DFT results

ZrNbCN (#160) | PBEsol | average DOS within approximately ±0.2 eV of the Fermi level 0.328 states/eV per atom | Fermi-surface average of vF 6.774 10⁵ m/s
Fe6TeSe5 (R32) | PBE (remark: doubtful: the gap is so narrow that the bands may be crossed or inverted) | computed bandgap 0.1 eV
Zr₅HfCN₅ (#156) | LDA | average DOS within approximately ±0.4 eV of the Fermi level 0.298 states/eV per atom
2H-WSe₂, +1.6% axial strain in the [11̄00] direction | GFN1-xTB (tight binding) (remark: without LO-TO splitting) | ω_max(Γ) 308 cm^-1; vs expt.: unstrained WSe2 (P63/mmc): highest zone-centre phonon = 310 cm⁻¹ (resonant Raman scattering)
Sc₃TiN₄ (#221) | PBEsol | GH 184.2 GPa | E_VRH 437.6 GPa | elastic tensor component C11 486.3 GPa | elastic tensor component C12 107.4 GPa | elastic tensor component C44 180.7 GPa
GeSSe, 2D sheet | HSE06 | computed smallest direct gap 1.418 eV
zinc blende GaBi | rSCAN | average DOS within approximately ±0.2 eV of the Fermi level 0.057 states/eV per atom
Hf3Mo2CrN6 (P3m1) | SevenNet-l3i5 (machine-learned potential) (remark: not the ground state) | formation energy from the elements -0.9 eV atom⁻¹
CdFeCr₄S₈ (#216) | PBE (remark: not the ground state) | net spin moment 1.1 Bohr magnetons per atom
VSe (Cmcm), +3% biaxial strain in the (001) plane | HSE06 | computed bandgap 2.2 eV
PdNi3Ge2Si2 (Pm), -1% biaxial strain in the (001) plane | PBEsol | a-axis lattice constant 5.299 Å | b-axis length 3.368 Å | length of lattice vector c 5.859 Å | theoretical density 7.685 g/cc | average nearest-neighbor distance 2.324 Å | shortest bond length from Si to its first coordination sphere 2.228 Å
Sr₃MgNb₂O₉ (#164) | SevenNet-l3i5 (machine-learned potential) | atomic volume 13 Å^3/atom
C14 ScFe₂ (#194), ε_biax = -2% in the (101̄0) plane | PBE | computed bandgap 0.0 eV
In2GaPAs2 (Imm2) | LDA (remark: without LO-TO splitting) | ω_max(Γ) 330 cm^-1
LiMg₅O₃F₅ (#160) | SevenNet-0 (machine-learned potential) | formation energy from the elements -3.0 eV atom⁻¹
Be₂MnCo (#225) | PBEsol | atomic volume 9 Å^3/atom
In2BrI (Cm) | PET-OMAD-S (machine-learned potential) | formation energy from the elements -0.6 eV atom⁻¹
RbK3Se2 (P6/mmm) | PBEsol (remark: doubtful) | average DOS within approximately ±0.2 eV of the Fermi level 0.120 states/eV per atom
Zr₂Sn₂Te₃Se₅, 2D sheet | PBE | average DOS within approximately ±0.2 eV of the Fermi level 0.203 states/eV per atom
scheelite SrWO₄ (#88), +1.2% axial strain in the [001] direction | PBEsol | atomic volume 15 Å^3/atom
W₂SSe₃ (#156), -1% axial strain in the [11̄00] direction | PBE+D3(BJ) | mean strain normal to the load axis 0.178 %
cristobalite-like BPO₄, +1% axial strain in the [100] direction | r²SCAN (remark: doubtful) | shortest bond length from P to its first coordination sphere 1.527 Å | maximum distance from P to its first-shell neighbors 1.528 Å
HgZnTe₂ (#166), in the CdZnTe₂ lattice | rSCAN | average DOS within approximately ±0.2 eV of the Fermi level 0.558 states/eV per atom | Fermi-surface average of vF 6.023 10⁵ m/s
δ′-NbN (#194), +1% axial strain in the [0001] direction | r²SCAN | average DOS within approximately ±0.2 eV of the Fermi level 0.183 states/eV per atom | Fermi-surface average of vF 4.111 10⁵ m/s | ΔE vs. the undeformed cell 1.920 meV atom⁻¹ | σ_uniaxial (tensile > 0) 5.913 GPa
YLaSiGeO₇ (#1), ε_biax = +1.2% in the (010) plane | HSE06 | computed smallest direct gap 6.121 eV
SrAl₂SnO₆ (#121), at 6 GPa | PBEsol | computed bandgap 1.0 eV
Co₆CuAl (#123) | MACE-MPA-0 (machine-learned potential) (remark: without LO-TO splitting) | ω_max(Γ) 292 cm^-1
Co2RhAl (Immm) | PET-OMat-S (machine-learned potential) | B0 184 GPa
ZrSeTe (#187) | PBE+D3(BJ) | theoretical density 6.229 g/cc | average nearest-neighbor distance 2.800 Å | a-axis lattice constant 3.738 Å | length of lattice vector c 13.12 Å | avg. NN distance at the Zr site (6 neighbors) 2.800 Å
Si5GeP8 (Pm) | PBE | average DOS within approximately ±0.4 eV of the Fermi level 0.133 states/eV per atom
CoAg₂Cu (#187) | PBE | formation energy from the elements 0.3 eV atom⁻¹
SrPtAs (P63/mmc) | PBE (remark: without LO-TO splitting) | ω_max(Γ) 207 cm^-1